First-principles data

Cr₂CuSe₄ (space group I4₁/amd, #141), antimony at the copper position, 1-in-4 replacement
functional: BLYP
spin polarisation near the Fermi level: 72.69 %
net spin moment of the cell: 22.06 μB
largest spin moment on one atom: 2.822 μB

TiHfN (space group Cmmm, #65), (100) surface plane, 13.9 Å thin film
functional: revPBE
calculated band gap: 0.00 eV

2H-SnS2 (space group P-3m1), sheet, 1 layer
functional: HSE06
calculated band gap: 2.44 eV
experimental value: SnS2 (P-3m1): band gap 2.27 eV (monolayer)

TiSiC₂ (space group P6₃mc, #186), antimony at the titanium position, 25% Sb doping
functional: LDA
remark: doubtful
net spin moment of the cell: 0.125 μB
largest spin moment on one atom: 0.026 μB

Ca₃AsPO₈ (space group R3m, #160)
functional: PBEsol
mean electron effective mass: 0.51 electron masses

Hf2S3Se (space group P3m1), neutral S-on-Se antisite, 24-atom cell
functional: PBE
remark: doubtful
density of states within about 0.4 eV of the Fermi level: 0.169 states/eV per atom

SnZnS2, sheet
functional: HSE06
remark: doubtful
ionization potential: 6.59 eV

PbFCl-type BaFCl, (100) surface plane, 4.4 Å thin film
functional: PBE
ionization potential: 7.41 eV

LiAlSi2O6 (space group C2/c)
functional: PBEsol
density: 3.149 g/cm³
mean distance to the nearest neighbour: 1.688 Å
lattice constant a: 9.533 Å
lattice constant b: 8.394 Å
lattice constant c: 5.235 Å
β of the conventional cell: 110.4 °
experimental value: density 3.176 g/cm³ (spodumene (clinopyroxene), X-ray density), a = 9.465, b = 8.393, c = 5.219 Å (single crystal, single-crystal XRD at ambient pressure, on the paper's own axes)

Co₂NiS₄ (space group I4₁/amd, #141)
functional: PBEsol
density of states within about 0.4 eV of the Fermi level: 0.522 states/eV per atom

Sc₃HfN₄ (space group Pm3̄m, #221)
functional: r2SCAN
transverse speed of sound in a polycrystal: 5.239 km/s
elastic Debye temperature: 764.9 K

orthorhombic PtSi, (100) surface plane, 11.2 Å thin film
functional: rev-vdW-DF2
remark: doubtful: it includes the strain energy of another functional's geometry
surface energy: 1.77 J/m²

GeSiCSn (space group R3m, #160), (112̄0) surface plane, 7.5 Å thin film
functional: PBE+D3
ionization potential: 4.48 eV

In₃Sb₃SeS₅Te₃, 2D slab
functional: PBEsol
remark: doubtful
ionization potential: 5.90 eV

HgMnTe₂ (space group R3m, #160)
functional: PBEsol
remark: not the ground state
net magnetic moment: 1.23 μB per atom

Si₄Ge₂CSn (space group P3m1, #156)
functional: r2SCAN
density of states within about 0.4 eV of the Fermi level: 0.134 states/eV per atom

HgCdSSe (space group P3m1, #156), (112̄0) surface plane, 8.4 Å thin film
functional: LDA
surface energy: 0.34 J/m²

antiferroelectric orthorhombic HfPbO₃, aluminum at the lead position (4-fold site), 1-in-8 replacement
functional: SevenNet-l3i5 (machine-learned potential)
substitution energy: -1.49 eV

SnCuCo (space group P6₃/mmc, #194), (112̄0) surface plane, 8.5 Å thin film
functional: PBE
remark: doubtful: it includes the strain energy of another functional's geometry
surface energy: 0.93 J/m²

ZrHfN₂ (space group P4/mmm, #123)
functional: r2SCAN
density of states within about 0.4 eV of the Fermi level: 0.305 states/eV per atom
shear modulus (Hill average): 165.9 GPa
Young's modulus (Hill average): 414.9 GPa
energy of mixing from ZrN and HfN in the Fm-3m structure: 4.533 meV/atom
Poisson's ratio (Hill average): 0.250
longitudinal speed of sound in a polycrystal: 6.888 km/s

NiPtK₄H₄ (space group P4/mmm, #123), (110) surface plane, 8.5 Å thin film
functional: PBEsol
electron affinity: 2.21 eV

zinc-blende BP (space group F4̄3m, #216), (110) surface plane, 16.1 Å thin film
functional: PBE
surface energy: 1.97 J/m²

WTaSe₄ (space group C2/m, #12)
functional: WC
remark: doubtful: it includes the strain energy of another functional's geometry
formation energy: -0.66 eV per atom

Remeika phase Sn₁₃Co₄La₃, indium at the tin position (12-fold site), 1-in-26 replacement
functional: PBEsol
remark: doubtful
density of states within about 0.4 eV of the Fermi level: 0.408 states/eV per atom